Calculated properties

[r²SCAN+D3(BJ)-ATM] Ti3Ir2AgGaAl2 [Amm2]: energy of formation = -0.7 eV/atom
[r2SCAN] HfIrCu [Cmcm, No. 63], -2.25% biaxial strain in the (010) plane, other dimensions held: density of states within about 0.2 eV of the Fermi level = 0.509 states/eV per atom, energy relative to the unstrained cell = 24.49 meV/atom, mean in-plane stress, positive in tension = -11.54 GPa
[r2SCAN] BaSrCa2Pt [P4/mmm]: density of states within about 0.2 eV of the Fermi level = 0.693 states/eV per atom, Drude plasma energy (mean over directions) = 2.618 eV, Drude plasma energy (in the basal plane) = 2.707 eV, Drude plasma energy (along c) = 2.433 eV, resistivity times mean free path, ρλ (mean over directions) = 28.56 10⁻¹⁶ Ω m², resistivity times mean free path, ρλ (in the basal plane) = 27.31 10⁻¹⁶ Ω m²
[vdW-DF3-opt1] Ba₂BeAs₂ [Cmc2₁, No. 36]: energy of formation = -0.9 eV/atom
[PBEsol+U] Mg2CdZnSe4 [P-42m]: elastic Debye temperature = 225.7 K
[r2SCAN] kesterite Ag₂ZnSiS₄: density = 4.371 g/cm³, mean distance to the nearest neighbour = 2.268 Å, lattice constant a = 5.706 Å, lattice constant c = 10.21 Å, mean distance from the Si site to its 4 nearest neighbours = 2.137 Å; vs experimental value: Ag2ZnSiS4 (monoclinic, Pc): density = 4.366 g/cm³ (calculated from X-ray cell)
[LDA] HP1-silicon(IV) sulfide, at 2 GPa (remark: without LO-TO splitting): top optical phonon = 597 cm-1; vs experimental value: SiS2 (bulk chain structure of edge-sharing tetrahedra, Ibam) at ambient pressure: highest zone-centre phonon = 630 cm⁻¹ (Raman)
[SevenNet-l3i5 (machine-learned potential)] AgHg₂BSe₂S₂ [Pmn2₁, No. 31]: energy of formation = -0.2 eV/atom